With DFT (r2SCAN), we obtain for Nb6C2ON3 [Cm] a D(E) averaged from about 0.4 eV below to about 0.4 eV above E$_{F}$ of 0.143 states/eV per atom, a maximum zone-centre phonon frequency ω$_{max}$ of the modelled cell of 716.8 cm-1 and a ΔE$_{mix}$ vs. Amm2 Nb$_{3}$CN$_{2}$ and Amm2 Nb$_{3}$CO$_{2}$ of -53.02 meV/atom.

With evGW@r²SCAN, we obtain for monoclinic Ag$_{2}$Pb$_{2}$S$_{3}$ [#12] (on the lattice of Na2Pb2S3) a calculated minimum vertical band gap of 1.712 eV.

With hybrid DFT (HSE06), we obtain for LaBi4AgS8 [R3m] a volume per atom of 29.0 Å3/atom.

Calculations on orthorhombic OsOI$_{2}$ [#71] with r²SCAN+D3(BJ) (remark: without LO-TO splitting) yield a highest phonon wavenumber at q = 0 (without LO–TO splitting) of 774 cm-1.

Calculations on Al3PSb2 [I-4m2] (+1% biaxial strain in the (110) plane) with DFT-PBEsol yield a lowest optical-branch frequency at the BZ center (negative for an imaginary mode) of 58.49 cm-1, a directionally averaged lattice thermal conductivity κ$_{L}$ at room temperature of 22.62 W/m·K, a κ$_{L}$ (⊥ c, 300 K) of 25.26 W/m·K and a lattice thermal conductivity (κ$_{xx}$ + κ$_{yy}$ + κ$_{zz}$)/3 at room temperature with one isotope per element of 22.96 W/m·K.

Calculations on orthorhombic ordered CsPbICl$_{1.5}$Br$_{0.5}$ [#38] with DFT-PBEsol yield an enthalpy of formation of -1.41 eV/atom.

With DFT (r2SCAN), we obtain for rhombohedral Pt$_{3}$In$_{2}$S$_{2}$ [#166] (on the lattice of Rh3In2S2) a ρ$_{ph}$(300 K) in the ab plane of 65.07 μΩ cm, a phonon resistivity ρ$_{ph}$ parallel to c at room temperature of 68.43 μΩ cm, a λ of 0.375 and an average distance an electron travels between collisions at room temperature of 4.753 nm.

With rVV10, we obtain for rhombohedral ZrSSe [#166] a volume per atom of 24.9 Å3/atom.

With PET-MAD-S 1.6 (machine-learned potential), we obtain for orthorhombic NiSn [#59] a volume per atom of 16.5 Å3/atom. Measurements on NiSn (P63/mmc) find a volume of 18.18 Å³/atom (diffraction).

Calculations on tetragonal VAg$_{3}$Cu$_{2}$ [#123] with DFT-PBEsol (remark: not the ground state; doubtful; without LO-TO splitting) yield a highest phonon wavenumber at q = 0 (without LO–TO splitting) of 234 cm-1.

Calculations on HgZnSTe [I212121] with DFT (LDA) (remark: without LO-TO splitting) yield a highest phonon wavenumber at q = 0 (without LO–TO splitting) of 310 cm-1.

With DFT-PBEsol, we obtain for tetragonal LaScO$_{2}$S [#99] a birefringence (n$_{e}$ − n$_{o}$) of -0.041.

Calculations on orthorhombic WNb$_{2}$C$_{3}$ [#38] (on the lattice of WMo2C3) with mBEEF yield a calculated band gap E$_{g}$ of 0.00 eV.

With DFT-PBEsol, we obtain for orthorhombic TiTaMoAl [#47] (remark: doubtful: it relaxed to a cell whose proportions differ from the given one's by over 8%) a ν$_{VRH}$ of 0.343, a polycrystalline longitudinal sound velocity of 5.345 km s⁻¹, a transverse sound velocity v$_{t}$ of the polycrystalline aggregate of 2.611 km s⁻¹ and an elastic Debye temperature θ$_{D}$ of 347.1 K.

With DFT-PBEsol, we obtain for hexagonal CaInAl [#189] (remark: without LO-TO splitting) a highest phonon wavenumber at q = 0 (without LO–TO splitting) of 253 cm-1.

With HISS, we obtain for monoclinic ordered PbCdS$_{1.5}$Te$_{0.5}$ [#6] (+4.5% uniaxial strain along [010], other dimensions held) a calculated band gap E$_{g}$ of 1.94 eV.

With DFT (r2SCAN), we obtain for cubic NaAg$_{3}$ZrS$_{4}$ [#215] a volume per atom of 25.4 Å3/atom.

Calculations on MgCd3Hg2Te6 [P3m1] with mTASK yield an electron effective mass of 0.10 m0.

Calculations on cubic ordered Ta$_{0.5}$Nb$_{0.5}$V$_{2}$ [#216] with rev-vdW-DF2 yield a volume per atom of 14.9 Å3/atom.

Calculations on Ni6Au3Zn2Cu [C2/m] with DFT-PBEsol yield a D(E) averaged from about 0.4 eV below to about 0.4 eV above E$_{F}$ of 1.098 states/eV per atom, a spin polarization P close to the Fermi level of -29.47 %, a G$_{H}$ of 63.70 GPa, a Hill-averaged Young's modulus of 171.9 GPa, a maximum zone-centre phonon frequency ω$_{max}$ of the modelled cell of 249.5 cm-1 and a highest spin moment of any atom of 0.336 μ_B.

With DFT-PBEsol, we obtain for rhombohedral Zr$_{2}$PdAl$_{3}$ [#166] (+3% uniaxial strain along [1-100]) a volume per atom of 17.3 Å3/atom.

With revPBE0, we obtain for Mo2SSeTe2 [R3m] (-1.2% biaxial strain in the (0001) plane) a calculated band gap E$_{g}$ of 1.74 eV.

Calculations on cubic ScRuNiSn [#216] with hybrid DFT (HSE06) (remark: without LO-TO splitting) yield a highest phonon wavenumber at q = 0 (without LO–TO splitting) of 252 cm-1.

With DFT (r2SCAN), we obtain for MgSc2HfN4 [P2/m] (+1% uniaxial strain along [100]) a maximum distance from Sc to its first-shell neighbors of 2.275 angstrom and a mean strain normal to the load axis of -0.178 %.

Calculations on BaNi2P2 [I4/mmm] with DFT-PBEsol yield a volume per atom of 17.7 Å3/atom.

With r²SCAN+D3(BJ), we obtain for rhombohedral Mg$_{6}$SeTe$_{5}$ [#146] (remark: doubtful: it includes the strain energy of another functional's geometry) an enthalpy of formation of -1.10 eV/atom.

Calculations on tetragonal Ta$_{2}$VPt [#123] with MACE-MPA-0 (machine-learned potential) yield a bulk modulus B$_{0}$ of 209 GPa.

Calculations on orthorhombic CuPSe [#31] with DFT-PBEsol yield a D(E) averaged from about 0.2 eV below to about 0.2 eV above E$_{F}$ of 0.455 states/eV per atom, a G$_{H}$ of 23.77 GPa, a Hill-averaged Young's modulus of 65.57 GPa, a ν$_{VRH}$ of 0.379, a polycrystalline longitudinal sound velocity of 4.650 km s⁻¹ and a transverse sound velocity v$_{t}$ of the polycrystalline aggregate of 2.051 km s⁻¹.

Calculations on cubic MgLu$_{2}$Ag [#225] with hybrid DFT (HSE06) yield a volume per atom of 24.4 Å3/atom.

With DFT (r2SCAN), we obtain for monoclinic Cu$_{4}$ZnAl [#12] (+1.5% biaxial strain in the (100) plane, other dimensions held) (remark: doubtful: it relaxed to a cell whose proportions differ from the given one's by over 8%) a calculated band gap E$_{g}$ of 0.00 eV.

With DFT (r2SCAN), we obtain for rhombohedral MgSnTe$_{2}$ [#166] a volume per atom of 29.6 Å3/atom.

Calculations on Au2ZnGeSe4 [I-4] with MS0 yield an enthalpy of formation of -0.17 eV/atom.